Simulation summary

Compound, Symmetry, System, Method, Remark, Result, observed
InGaS3, "P61, hexagonal", at 1.5 GPa, r2SCAN meta-GGA, doubtful: two programs disagree under PBEsol, reciprocal of the direction-averaged inverse hole effective mass 2.800 m_0, -
AgAlO2 (silver aluminum oxide), "Pna21, orthorhombic", -, DD-PBE0, -, calculated energy band gap 2.89 eV, band gap = 2.8 eV (powder)
Ni6Al5Si, Cmmm, -, HSEsol, -, calculated energy band gap 0.00 eV, -
chalcopyrite magnesium silicon nitride, "I-42d, tetragonal", "+2.4% biaxial strain in the (001) plane, other dimensions held", LAK, -, me* 0.44 m_0, -
MoIrRh3Ni3, P-4m2, -, DFT (PBEsol), doubtful, D(E) averaged from about 0.2 eV below to about 0.2 eV above EF 1.612 states/eV per atom, -
Ta8Ni3Pt, "Ibam, orthorhombic", -, PET-OMat-S (machine-learned potential), -, mean atomic volume 16.2 Å³/atom, -
AgAlS2 (silver aluminium sulfide), "Pna21, orthorhombic", -, HSE12s, -, mean atomic volume 21.5 Å³/atom, AgAlS2 (P3m1): volume = 18.14 Å³/atom (diffraction)
Au4Cu4Ge, I4/mmm, -, HSE12s, -, calculated energy band gap 0.00 eV, -
C2H4N2S2, "P21/c, monoclinic", -, DFT-LDA, -, me* 1.19 m_0, -
Cs2NaMnH6, "P-3m1, trigonal", spins 120° spiral, WC, -, total magnetic moment per atom 0.00 Bohr magnetons per atom, -
ZnSc2O, "R-3m, rhombohedral", -, r2SCAN meta-GGA, -, Debye temperature derived from elastic moduli 511.6 K, -
Mg2Mn2S3Te, "R3m, rhombohedral", on the lattice of Mg2Hg2S3Te, DFT (PBEsol), -, total magnetic moment per atom 1.25 Bohr magnetons per atom, -
Sr2ZrHfO6, Fm-3m, -, r2SCAN+rVV10, -, E_form -3.72 eV per atom, -
Sc4PtAg2Ga, "R-3m, rhombohedral", -, PET-OMat-S (machine-learned potential), -, mean atomic volume 19.3 Å³/atom, -
Pb4GaVO8, Cmmm, at 2 GPa, DFT (PBEsol), -, mean atomic volume 13.2 Å³/atom, -
KBaAgHfS4, "P-42c, tetragonal", -, HSE06 hybrid DFT, -, calculated energy band gap 2.65 eV, -
KNa2Cl3, "P-3m1, trigonal", -, PET-OMAD-S (machine-learned potential), -, bulk modulus 22 GPa, -
CoCu3C6N6, "P-31m, trigonal", on the lattice of CoAg3C6N6, DFT (PBEsol), -, calculated energy band gap 2.17 eV, -
ScAu4Sn, "F-43m, cubic", -, r2SCAN meta-GGA, -, E_form -0.25 eV per atom, -
InB3N3Sb, "Cm, monoclinic", -, r2SCAN meta-GGA, -, average B-site bond length (3 nearest neighbors) 1.462 Å, -
MnAu6Ag2, "C2/m, monoclinic", -1.2% biaxial strain in the (100) plane, DFT (PBEsol), -, total magnetic moment per atom 0.47 Bohr magnetons per atom, -
NiAs-type scandium monotelluride, -, +2.25% shear strain between [1-100] and [11-20], r2SCAN meta-GGA, -, D(E) averaged from about 0.2 eV below to about 0.2 eV above EF 0.779 states/eV per atom; strain energy per atom 1.299 meV/atom; τ_shear 0.699 GPa, -
B3P2As, "P3m1, trigonal", -, DFT (PBEsol), -, reciprocal of the direction-averaged inverse hole effective mass 0.264 m_0, -
Mo2InGaO8, "Imm2, orthorhombic", -, DFT (PBEsol), -, total magnetic moment per atom 0.15 Bohr magnetons per atom, -